DFT results

Calculations on Y₄BS₃ [Cmmm] (gap: HSE06, wavelength: 365, period: 100, width: 30, height: 150) with Meep, on PBEsol yield a wire-grid extinction ratio (ER) at λ = 365 nm of 11.6 dB and a wire-grid transmission for the passed polarisation at 365 nm of 71 %.

Calculations on CuIn₅Te₈ [P4̄] with r2SCAN+rVV10 yield a net magnetization of 0.0 μB per atom.

With r2SCAN+rVV10, we obtain for Y₂Ti₃O₉ [Pna2₁] a crystallographic density Dx of 4.74 g/cm³, an E_hull (compound itself excluded from the hull) of 55 meV per atom and an atomization energy per atom of 7.10 eV/atom.

Calculations on Tl₃AlCl₆ [Cmc2₁] with r2SCAN+rVV10 yield a mean atomic volume of 32 Å³/atom.

With DFT (r2SCAN), we obtain for a (100)-oriented surface of ScAgAl₂ [P4/mmm] a specific surface energy of 1.3 J m-2.

Calculations on NdRh₂Al₁₀ [Cmcm] with r2SCAN, for the best-conducting or the mean polarisation (remark: above a zero of ε1 at 0.46 eV that is too damped to count) yield a lowest plasmon energy for the electric field along the most conductive direction or averaged over directions of 16.73 eV.

With DFT (r2SCAN), we obtain for BaGeWO₆ [P312] (remark: with a line 86% as strong at 315 cm⁻¹) a phonon frequency ω of the strongest Raman-active mode with 120 < ω < 400 cm⁻¹ of 187 cm⁻¹.

Calculations on Zr₅CdPb₃ [P6₃/mcm] with the Boltzmann equation for a metal (r2SCAN, scaled by Ziman's formula, with PBEsol's spin-orbit correction) yield an electrical resistivity due to phonon scattering at 77 K in the Ziman approximation, using r2SCAN with any correction for spin-orbit interaction of 18.82 μΩ-cm.

Calculations on Sc6FeSb2 [P-62m] with DFT (r2SCAN) yield a site magnetic moment (max.) of 2.37 μ_B, a saturation magnetization of 0.04 T, a magnitude of the spin polarisation of the Fermi-level density of states of 56 % and a FM stabilisation energy against the most favourable competing order of 21 meV per magnetic atom.

Calculations on LaPdCd [P6̄2m] with DFT (r2SCAN) yield a formation energy per atom of -0.7 eV/atom.

In the lab, InS (Pnnm) shows a band gap of 1.9 eV (orthorhombic). Calculations on orthorhombic InS with HSE06+D3 yield a computed Eg of 1.8 eV.

Calculations on Ce4MgN5 [I4/m] with DFT (r2SCAN) yield a G-modulus of 61 GPa and an elastic modulus of 155 GPa.

With DFT (r2SCAN), we obtain for CaSO3 [R-3] a crystallographic density Dx of 2.64 g/cm³, an E_hull (compound itself excluded from the hull) of 129 meV per atom and an atomization energy per atom of 4.98 eV/atom.

Calculations on sulvanite-type Cu₃NbSe₄ with Boltzmann equation in r2SCAN yield a wave-like tunneling fraction of the lattice thermal conductivity at 300 K from the Boltzmann transport equation with r2SCAN of 1.22 %, a ratio of maximum to minimum directional lattice thermal conductivity at 300 K from the Boltzmann transport equation with the r2SCAN functional of 1.00, a lowest directional κL at 300 K (r2SCAN) of 5.61 W m-1 K-1, a ⟨Γ/ω⟩ (phonon BTE, r2SCAN, 300 K) of 1.63 % and a directionally averaged lattice thermal conductivity κL at 300 K from the r2SCAN phonon BTE of 5.61 W m-1 K-1.

In experiments on Ta2S (Pbcm), the volume is 17.35 Å³/atom (diffraction). With DFT (r2SCAN), we obtain for Ta₂S [Pbcm] a mean atomic volume of 18 Å³/atom.

With Boltzmann equation in r2SCAN, with Be's mass set to 40, we obtain for β-Li₂BeSiO₄ (temperature: 300, mass of: Be, mass: 40.0) a κl,avg (300 K, BTE, r2SCAN, mass of one element modified) of 23.49 W m-1 K-1, a maximum directional κL at 300 K from the r2SCAN phonon Boltzmann transport equation with one element's mass modified of 24.70 W m-1 K-1, a minimum over directions of the lattice thermal conductivity κl at 300 K from r2SCAN Boltzmann transport with mass substitution on one element of 22.07 W m-1 K-1, a κL,max/κL,min at 300 K (r²SCAN, BTE, mass of one element modified) of 1.12, a direction-averaged κL at 300 K without isotope scattering (r2SCAN phonon BTE, modified atomic mass for one element) of 23.70 W m-1 K-1 and a mean phonon Γ/ω at 300 K (r2SCAN BTE, atomic mass of one species altered) of 0.80 %.

Measurements on W18O49 (P2/m) find a density of 7.78 g/cm³ (γ-tungsten oxide (WO2.72), monoclinic, X-ray). With r2SCAN+U, we obtain for monoclinic W₁₈O₄₉ a crystallographic density Dx of 7.66 g/cm³, an E_hull (compound itself excluded from the hull) of 8 meV per atom and a total DOS at the Fermi energy of 0.09 per eV per atom.

Calculations on C15 ZrV2 [Fd-3m] with DFT (r2SCAN) (remark: the magnetic order is undecided) yield a net magnetization of 0.0 μB per atom.

Calculations on Sr₃Al₂O₆ [R3̄m] with TASK yield a computed min. direct gap minus Eg (TASK mGGA) of 0.02 eV.

In experiments on C (Fd-3m), the band gap is 5.47 eV (diamond, 300 K). Calculations on C [Fd-3m] with hybrid DFT (HSE06) yield a computed Eg of 5.3 eV.

Calculations on a (101̄3)-oriented surface of Sr₃(BO₃)P [P6₃/mmc] with r2SCAN+rVV10 (remark: may be polar) yield a specific surface energy of 1.1 J m-2.

Calculations on rubicline (RbAlSi₃O₈) with DFT (r2SCAN) yield a mean atomic volume of 14 Å³/atom.

With DFT (r2SCAN), we obtain for La₄Bi₃Te [I4/mmm] a formation energy per atom of -1.5 eV/atom.

With DFT (r2SCAN), we obtain for a (101̄0)-oriented surface of Mg₁₃Ir₃ [R3̄c] a specific surface energy of 1.1 J m-2.